Calculated properties

With r²SCAN, we obtain for Co3SiGe3 (#8) a ΔHf of 0.0 eV per atom.
With WC, we obtain for Co2NiAgAl4 (#12) a DOS near EF (about ±0.4 eV) of 0.481 states/eV per atom.
Calculations on Au_Pd[0] (site 2 of 2) in Sr8Pd5Au (#82) (relative to the pure elements, supercell of 28 atoms) with r²SCAN yield a formation energy of -0.4 eV.
When TiO2 (Pbcn) is measured, the band gap is 3.18 eV (powder, nanostructure, valence-loss EELS and UV-VIS diffuse reflectance). Calculations on Cu_Ti in TiO2-II (#60) (x_Cu = 12.5%) with HSE yield a theoretical largest gap near EF of 2.009 eV, a theoretical HOMO-LUMO energy gap ΔEHL of 0.908 eV, a total magnetic moment per cell of 1 μ_B and a largest local spin magnetic moment μ_spin of 0.537 μ_B.
Calculations on Bi_Se in Pd2SeS3 (#4) (on 1 of 4 sublattice sites) with MS0 yield a DOS near EF (about ±0.4 eV) of 0.221 states/eV per atom.
Calculations on YScCu2 (#123) with HISS yield a theoretical electronic band gap of 0.0 eV.
Calculations on a neutral Pd vacancy in PdAgS4 (P2/c) (24-atom cell, from the pure elements) with r²SCAN (remark: doubtful: the cell's symmetry or starting geometry may have kept it from a lower structure) yield a formation energy of 2.1 eV.
Calculations on Ga_Mg (site 2 of 2) in Mg3V2O8 (#64) (on 1 of 6 sublattice sites) with GGA-PBEsol yield a total magnetic moment per cell of 1 μ_B and a largest local spin magnetic moment μ_spin of 0.231 μ_B.
With DSH, we obtain for v_N[0] (next to 2 Al, 1 Ga and 1 In) in InGa2Al5N8 (#115) (cell size N_atoms = 32) a theoretical largest gap near EF of 2.317 eV, a theoretical HOMO-LUMO energy gap ΔEHL of 1.181 eV, a total magnetic moment per cell of 1 μ_B and a largest local spin magnetic moment μ_spin of 0.049 μ_B.
With rVV10, we obtain for v_Sn[0] (site 4 of 5) in Mg3Sn5O8 (#6) (relative to the pure elements, supercell of 32 atoms) a formation energy of 2.1 eV.
Calculations on Rh_Si in cubic CaSiO3 perovskite (on 1 of 8 sublattice sites) with HSE yield a theoretical largest gap near EF of 2.445 eV, a theoretical HOMO-LUMO energy gap ΔEHL of 1.253 eV, a total magnetic moment per cell of 1 μ_B and a largest local spin magnetic moment μ_spin of 0.615 μ_B.
Calculations on O_N in LaNiSiN (#129) (on 1 of 8 sublattice sites) with r²SCAN yield a length of lattice vector a of 3.832 Å, a c-axis lattice parameter of 8.291 Å, an avg. dopant–NN distance of 1.780 Å and a relative change in volume per atom of -0.208 %.
With PET-OMat-S (machine-learned potential), we obtain for RhCo (#10) a GH of 97.55 GPa, a Young's modulus E in the Hill approximation of 222.3 GPa, a polycrystalline Poisson's ratio ν (Hill average) of 0.139, a polycrystalline longitudinal sound velocity of 4.676 km/s, a polycrystalline transverse sound velocity of 3.027 km/s and an elastic-constant Debye temperature TD of 424.7 K.
With r²SCAN, we obtain for VHf2TaC4 (#166) a ΔHf of -0.9 eV per atom.
Calculations on a (11-20)-oriented surface of SrRuGe3 (#194) (t_film = 6.1 Å) with HSE yield a WF of 4.4 eV.
Calculations on S_Br[0] in a sheet of ZrSHBr (cell size N_atoms = 48) with HLE17 yield a total magnetic moment per cell of 1 μ_B and a largest local spin magnetic moment μ_spin of 0.058 μ_B.